Benchmark for guanine (C5H5N5O) (P21/c)

### Volume
| source | value | notes |
|---|---|---|
| r2SCAN+rVV10 | 8.5 Å³/atom | calculated |
| experiment | 8.75 Å³/atom | 120 K, diffraction |